{"formula": "orthorhombic dicalcium germanide", "xc": "r2SCAN0", "volume [Å³ per atom]": 27.9, "expt.": "Ca2Ge (P63mc): volume = 31.39 Å³/atom (diffraction)"}
{"formula": "Fe₂(SeO₃)₃ (ferric selenite)", "sg": "P6₃/m", "xc": "PET-OMATPES (a learned potential that was trained on r2SCAN), at its own relaxed structure and not DFT's", "formation energy [eV per atom]": -1.08, "expt.": "Fe2(SeO3)3 (phase not stated): formation enthalpy = -1706.2 kJ/mol (298 K)"}
{"formula": "chalcopyrite silver aluminum selenide", "xc": "r2SCAN meta-GGA", "formation energy [eV per atom]": -0.74}
{"formula": "Bi₄GeTe₇", "sg": "P-3m1", "xc": "HSE06 hybrid DFT", "formation energy [eV per atom]": -0.22, "expt.": "formation enthalpy = -191 kJ/mol"}
{"formula": "Hf2SnC MAX phase", "sg": "P63/mmc", "xc": "rVV10", "isotropic shear modulus [GPa]": 82.8, "isotropic Young's modulus [GPa]": 207, "isotropic Poisson's ratio": 0.248, "elastic constant C11 [GPa]": 233, "elastic constant C12 [GPa]": 62.7, "elastic constant C13 [GPa]": 101, "expt.": "Young's modulus = 237 GPa"}
{"formula": "Heusler Ru2MnGa", "sg": "Fm-3m", "xc": "vdW-DF3-opt2", "lattice constant a [Å]": 5.949, "expt.": "a = 5.992 Å (L21, 298 K)"}
{"formula": "AlHfAu₂", "sg": "Fm-3m", "xc": "DFT (PBEsol)", "lattice constant a [Å]": 6.537, "expt.": "a = 6.55 Å (Cu2AlMn type, from two-phase alloy of this nominal composition, X-ray powder diffraction)"}
{"formula": "zinc-blende mercury telluride", "xc": "HSE06+D3", "remark": "without LO-TO splitting", "highest zone-center phonon frequency [cm⁻¹]": 117, "expt.": "HgTe (zinc blende, F-43m): highest zone-centre phonon = 116 cm⁻¹ (film, 1.5 K, resonant Raman scattering)"}
{"formula": "Au₂Ti", "sg": "I4/mmm", "xc": "B3LYP", "remark": "in its own antiferromagnetic order", "net magnetic moment [μB per atom]": 0.00}
{"formula": "zinc-blende boron phosphide", "sg": "F-43m", "case": "using the r²SCAN-relaxed structure", "xc": "AFQMC, under hydrostatic pressure", "remark": "in a supercell of 8 atoms, carried to the infinite crystal by the RPA", "bulk modulus [GPa]": 169, "expt.": "bulk modulus = 173 GPa"}
{"formula": "rock-salt tin telluride", "sg": "Fm-3m", "xc": "PBE0", "calculated least direct gap [eV]": 0.73, "expt.": "band gap = 0.2 eV"}
{"formula": "orthorhombic molybdenum trioxide", "xc": "vdW-DF2", "formation energy [eV per atom]": -2.23, "expt.": "formation enthalpy = -744.5 kJ/mol (powder, combustion calorimetry)"}
{"formula": "rock-salt rubidium bromide", "sg": "Fm-3m", "xc": "r2SCAN+rVV10", "static dielectric constant": 4.5, "expt.": "static permittivity = 4.87 (NaCl structure, 300 K)"}
{"formula": "alpha-rhodium(III) oxide", "xc": "DFT-LDA", "lattice constant a [Å]": 5.067, "lattice constant c [Å]": 13.681, "expt.": "a = 5.13, c = 13.85 Å (powder)"}
{"formula": "UB₄ (uranium tetraboride)", "sg": "P4/mbm", "xc": "r2SCAN meta-GGA", "remark": "in its own antiferromagnetic order", "net magnetic moment [μB per atom]": 0.00}
{"formula": "pyrophanite (MnTiO3)", "sg": "R-3", "xc": "revPBE", "lattice constant a [Å]": 5.175, "lattice constant c [Å]": 14.468, "expt.": "a = 5.14, c = 14.36 Å (E2_2 (ilmenite type))"}
{"formula": "D022 niobium trialuminide", "sg": "I4/mmm", "xc": "r2SCAN0", "lattice constant a [Å]": 3.816, "lattice constant c [Å]": 8.550, "expt.": "a = 3.845, c = 8.601 Å (D0_22)"}
{"formula": "KH₃Se₂O₆ (potassium trihydrogen selenite)", "sg": "Pbcn", "case": "after r2SCAN+rVV10 structural relaxation", "xc": "HSE06 with spin-orbit coupling", "calculated band gap [eV]": 6.07, "expt.": "optical gap = 4.9 eV (single crystal, 298 K, approximate value, optical absorption edge)"}
{"formula": "Cs2SO4", "sg": "Pnma", "xc": "HSE06+D3", "formation energy [eV per atom]": -2.06, "expt.": "formation enthalpy = -1410.2 kJ/mol, or -2.088 eV/atom (298 K)"}
{"formula": "Magnéli phase tetratitanium heptoxide", "xc": "RPBE", "formation energy [eV per atom]": -2.79, "expt.": "formation enthalpy = -3389.6 kJ/mol (298 K)"}
{"formula": "V₂GeC", "sg": "P6₃/mmc", "xc": "LAK", "remark": "the same as without the splitting, since it is a metal in LAK", "highest phonon at Γ with LO-TO splitting [cm⁻¹]": 661}
{"formula": "zinc-blende gallium phosphide", "xc": "r2SCAN meta-GGA", "calculated least direct gap [eV]": 2.36, "expt.": "smallest direct gap = 2.9 eV (0 K)"}
{"formula": "Ca₂CuO₃ (dicalcium cuprate)", "sg": "Immm", "xc": "r2SCAN+D3", "lattice constant a [Å]": 3.223, "lattice constant b [Å]": 3.760, "lattice constant c [Å]": 12.101, "expt.": "a = 3.259, b = 3.779, c = 12.239 Å (diffraction, on the paper's own axes)"}
{"formula": "orthorhombic germanium monosulfide", "sg": "Pnma", "xc": "revTPSS", "volume [Å³ per atom]": 20.2, "expt.": "volume = 20.48 Å³/atom (diffraction)"}
{"formula": "rock-salt EuSe", "sg": "Fm-3m", "xc": "DFT (PBEsol)", "formation energy [eV per atom]": -2.08, "expt.": "formation enthalpy = -450.4 kJ/mol (298 K)"}
{"formula": "hexagonal Laves phase Os₂Sc", "xc": "HSEsol", "formation energy [eV per atom]": -0.38}
{"formula": "SnZrS₃", "sg": "Pnma", "xc": "HSE06 hybrid DFT", "remark": "the highest of several in any direction", "LO phonon at Γ [cm⁻¹]": 342}
{"formula": "tetragonal pentamolybdenum trisilicide", "sg": "I4/mcm", "xc": "r2SCAN-L", "lattice constant a [Å]": 9.662, "lattice constant c [Å]": 4.905, "expt.": "a = 9.648, c = 4.913 Å (W5Si3 type)"}
{"formula": "type-IX clathrate Ba₆Ge₂₅", "xc": "RPBE", "longitudinal speed of sound [km/s]": 3.29, "transverse speed of sound [km/s]": 1.83, "Debye temperature [K]": 202, "expt.": "Debye temperature = 240 K (type-IX clathrate, heat capacity)"}
{"formula": "C14 Mn₂Ti", "xc": "PBE+D3", "lattice constant a [Å]": 4.687, "lattice constant c [Å]": 7.741, "expt.": "a = 4.826, c = 7.924 Å (MgZn2 type (C14))"}
{"formula": "thio-LISICON Li₄GeS₄", "xc": "r2SCAN+D4", "volume [Å³ per atom]": 18.4, "expt.": "volume = 18.59 Å³/atom (diffraction)"}
{"formula": "gray As", "sg": "R-3m", "xc": "DFT-LDA", "bulk modulus [GPa]": 62, "expt.": "bulk modulus = 41.2 GPa (single crystal, single-crystal X-ray diffraction in helium at room temperature)"}